Within N12-SX, 3R-Lu₂CCl₂ (at 4.5 GPa) is found to have a calculated electronic band gap of 1.28 eV.

Within PBEsol, RbAgSb₂S₄ in C2 (on the lattice of RbKSb2S4) (remark: doubtful: a control may not isolate what it is meant to, or may not be quite as described) is found to have a calculated electronic band gap of 1.28 eV.

Within r2SCAN+D3(BJ)-ATM, KZrSbO₅ in C2/c is found to have a calculated electronic band gap of 2.50 eV.

Ba₂Bi₃ in Immm (-1% biaxial strain in the (001) plane) was studied in HSE06, where its calculated electronic band gap equals 0.00 eV. When unstrained Ba2Bi3 (Immm) is measured, the band gap is 0 eV (a metal, no gap).

Within r²SCAN, LaHg₃Al in I4mm (+0.5% biaxial strain in the (001) plane) is found to have a calculated electronic band gap of 0.00 eV.

ordered Mg₀.₅Hg₀.₅Te in P4̄m2 (+1% biaxial strain in the (001) plane, other dimensions held) was studied in HSE06, where its calculated electronic band gap equals 1.30 eV.

SrZnGa in P63/mmc was studied in HSEsol (remark: doubtful: it relaxed to a cell whose proportions differ from the given one's by over 8%), where its calculated electronic band gap equals 0.00 eV.

Within HSE06, tetragonal lead titanate in P4mm (+3% biaxial strain in the (100) plane, other dimensions held) is found to have a calculated electronic band gap of 3.21 eV.

Within GW (G0W0 from HSE06), ScAuGe in F4̄3m (-1.6% uniaxial strain along [111]) is found to have a calculated electronic band gap of 0.36 eV.

Ta2NbC2 in C2/c was studied in HISS, where its calculated electronic band gap equals 0.00 eV.

YbWO₄ in Cmmm was studied in HSE06, where its calculated electronic band gap equals 0.00 eV.

Ca₂CdO₃ in P3̄m1 was studied in GW (G0W0 from r2SCAN), where its calculated electronic band gap equals 4.15 eV.

Within TM, Fe₂Si (diiron silicide) in P3̄m1 (+1% biaxial strain in the (0001) plane, other dimensions held) is found to have a calculated electronic band gap of 0.00 eV.

CsIn₄Br₅ in I4/m (on the lattice of CsIn4I5) was studied in HSE06, where its calculated electronic band gap equals 3.05 eV.

Ag₃PS₄ (silver thiophosphate) in P4̄3m (+0.5% biaxial strain in the (111) plane) was studied in SOGGA11, where its calculated electronic band gap equals 0.90 eV. In experiments on unstrained Ag3PS4 (Pmn21), the band gap is 2.43 eV (powder, diffuse reflectance).

Within HSE06, Ca₃Nb₂O₈ in R3̄m is found to have a calculated electronic band gap of 5.78 eV.

Within LDA, Mg₃BN₃ (magnesium boron nitride) in P4/mmm (-1.2% uniaxial strain along [001]) is found to have a calculated electronic band gap of 0.16 eV.

Bi4AsPSe3S in Cm was studied in HSE06, where its calculated electronic band gap equals 0.53 eV.

Within r2SCAN+D3(BJ)-ATM, V3Nb3Pt2 in Pmm2 (on the lattice of Ta3Nb3Pt2) is found to have a calculated electronic band gap of 0.00 eV.

Within HSE06, Hf₄PtPd in P4/mmm (+2.4% uniaxial strain along [001], other dimensions held) is found to have a calculated electronic band gap of 0.00 eV.

Within PBEsol0, AlBN₂ in P3m1 is found to have a calculated electronic band gap of 6.20 eV.

Within rVV10, In2GaF5 in I4mm (+2% uniaxial strain along [110]) is found to have a calculated electronic band gap of 2.64 eV.

YTiP2 in R-3m was studied in r2SCAN+SOC, where its calculated electronic band gap equals 0.00 eV.

Ag₂BC₂ in I4/mmm (on the lattice of Mg2BC2) was studied in PBEsol, where its calculated electronic band gap equals 0.00 eV.